According to BEEF-vdW, TaMn₃Ge₂C₂ (P3m1) has a net magnetization of 0.70 Bohr magnetons per atom.
According to DD-r2SCANH, GaAl3N4 (P3m1) has a computed VBM–CBM gap of 5.47 eV. In experiments on GaAl3N4 (alloy, P63mc), the band gap is 5.2 eV (film, doped, 295 K, photoluminescence).
At the HSE level, CuGePTe (R3m) shows a lowest zone-center optical phonon frequency (negative if imaginary) of 52.59 cm-1.
According to r2SCAN+D3(BJ)-ATM, WGa3 (Pmm2) has a V/N of 15.3 Å^3/atom.
At the HSE level, CaSn₂O₅ (Cmcm) shows a volumetric mass density of 5.234 g/cm3, an average nearest-neighbor distance ⟨d_NN⟩ of 2.051 Å, a length of lattice vector a of 3.932 Å, a b lattice parameter of 10.76 Å, a cell length c of 10.72 Å and a mean distance d_avg of the 6 nearest atoms from the Ca site of 2.311 Å.
At the optB88-vdW level, HfTi3Ge2 (I4mm) shows a heat of formation of -0.58 eV/atom.
At the r²SCAN level, Mn₂BiSe (C2/m) shows a V/N of 22.4 Å^3/atom.
At the CAM-B3LYP level, K₂PtSe₂ (Immm) shows a computed VBM–CBM gap of 4.96 eV.
At the PET-OMat-S (machine-learned potential) level, CdGeAsSb (Cc) (+1% biaxial strain in the (100) plane) shows a lowest zone-center optical phonon frequency (negative if imaginary) of 37.60 cm-1.
At the GGA-PBEsol level, BaHBrCl (Pm) ((001) biaxial strain, ε = -0.5%) (remark: doubtful: the cell may not be fully relaxed) shows a strain energy E_s of 0.381 meV per atom and a mean biaxial stress (tension positive) of -0.120 GPa.
At the PET-OMat-S (machine-learned potential) level, Ta₂VCo₂Ni (C2/m) shows a V/N of 13.3 Å^3/atom.
At the PET-OMat-S (machine-learned potential) level, MgZn₂SSe₂ (P3m1) shows a V/N of 19.1 Å^3/atom.
At the PET-OMAD-S (machine-learned potential) level, BePb₂SSe₂ (P-3m1) shows a heat of formation of -0.41 eV/atom.
At the PET-OMat-S+D3(BJ) (machine-learned potential) level, HfTiO4 (I41md) (+2.4% uniaxial strain along [001]) shows a strain energy E_s of 7.561 meV per atom and a uniaxial tensile stress (negative in compression) of 8.664 GPa.
At the DD-r2SCANH level, Tl₂HfCl₂Br₄ (C2/m) shows a computed lowest direct band-gap energy E_dir of 5.310 eV.
According to HSE, NbSe (P-6m2) (on the lattice of NbS) has a density of states N(E) averaged over approximately E_F ± 0.2 eV of 0.442 states/eV per atom and an average v_F of 7.026 10⁵ m/s.